Simulation summary

## NiPtCoRu (Pmmm, #47)
DFT (PBEsol) results
density of states within about 0.2 eV of the Fermi level: 1.600 states/eV per atom
spin polarisation near the Fermi level: -9.35 %
largest spin moment on one atom: 1.364 μB

## ordered Mg0.4Zn0.6O (Imm2, #44), (001) in-plane biaxial strain of -1%
DFT-LDA results
electron effective mass: 0.25 electron masses

## PtCu2 (P-3m1)
r2SCAN meta-GGA results
remark: doubtful: it includes the strain energy of another functional's geometry
formation energy: -0.11 eV per atom

## TaMoSSe3 (P3m1)
r2SCAN meta-GGA results
density of states within about 0.2 eV of the Fermi level: 0.415 states/eV per atom

## tetragonal TiBaO3, [001] axis strained uniaxially by +0.5%
rigid-ion Morse (force field) results
remark: doubtful
volume: 12.8 Å³ per atom
experimental value: unstrained TiBaO3 (P4mm): volume = 12.85 Å³/atom (diffraction)

## Pt2Hg3Sn (R3m)
PET-MAD-S 1.6 (machine-learned potential) results
elastic constant C44: 11.08 GPa

## MoSSe (P-6m2, #187)
GFN1-xTB (tight binding) results
remark: doubtful: it relaxed to a cell whose proportions differ from the given one's by over 8%
lowest optical phonon at the zone centre (negative if imaginary): 19.17 cm⁻¹

## SnGeSe2 (Pmc21), +1% biaxial strain in the (001) plane, other dimensions held
rev-vdW-DF2 results
remark: doubtful
electron effective mass: 0.26 electron masses

## Sn2S3Te (P3m1), -2.4% biaxial strain in the (0001) plane
PBE+D3(BJ) results
lattice constant a: 3.657 Å
lattice constant c: 24.74 Å
density: 5.347 g/cm³
mean distance to the nearest neighbour: 2.642 Å
shortest distance from Sn to its first shell of neighbours: 2.576 Å
longest distance from Sn to its first shell of neighbours: 2.943 Å

## Ag2Se (Fm-3m, #225)
DFT-LDA results
formation energy: 0.04 eV per atom
experimental value: Ag2Se (P212121): formation enthalpy = -38 kJ/mol (298 K)

## W3HfC2 (P6_3/mmc, #194), (0001) in-plane biaxial strain of +2%
vdW-DF-cx results
theoretical band gap: 0.00 eV

## ZnCd2MgS4 (P3m1, #156), P3m1 ordered phase, 10% dissimilar pairs
WC results
remark: doubtful: it includes the strain energy of another functional's geometry
energy relative to the P3m1 order with 40% unlike pairs: 0.240 meV/atom

## Ta2O5 (Pmm2, #25)
DFT (PBE) results
theoretical band gap: 2.07 eV
experimental value: Ta2O5 (phase not stated): band gap = 3.85 eV (crystalline)

## Si4GeSn3 (Cm), -1.5% biaxial strain in the (001) plane
DFT (PBEsol) results
volume: 24.9 Å³ per atom

## LiCrPBr (P3m1), +4.5% biaxial strain in the (0001) plane
DFT (PBEsol) results
volume: 18.4 Å³ per atom

## fcc Ca (Fm-3m, #225)
DFT (PBE) results
density of states within about 0.2 eV of the Fermi level: 1.309 states/eV per atom

## CdMnTe2 (P-3m1)
HSE06 hybrid DFT results
magnetic moment: 1.25 μB per atom

## In2Te5 (I4/m, #87)
HSE06 hybrid DFT results
theoretical band gap: 1.31 eV

## PdNiMn2 (P4/mmm, #123)
DFT (PBEsol) results
density of states within about 0.4 eV of the Fermi level: 0.627 states/eV per atom
largest spin moment on one atom: 3.898 μB

## HgSO4 (Pmn2_1, #31)
HSE06@PBE results
theoretical band gap: 3.16 eV
experimental value: band gap = 4.13 eV (298 K, UV-Vis-NIR transmittance)

## Ga3Mg3K2 (R3m, #160)
PW91 results
volume: 24.7 Å³ per atom

## wurtzite-derived ZnSiN2
DFT (PBE) results
density: 4.772 g/cm³
mean distance to the nearest neighbour: 1.828 Å
lattice constant a: 5.283 Å
lattice constant b: 6.310 Å
lattice constant c: 5.072 Å
mean distance from the Si site to its 4 nearest neighbours: 1.759 Å
experimental value: a = 5.246, b = 6.28, c = 5.022 Å (powder XRD, on the paper's own axes)

## CoMnSi (F-43m, #216)
DFT (PBEsol) results
magnetic moment: 1.02 μB per atom

## MgO (Fm-3m, #225), [110] axis strained uniaxially by -0.75%
HSE06 hybrid DFT results
theoretical band gap: 6.23 eV
experimental value: unstrained MgO (Fm-3m): band gap = 7.8 eV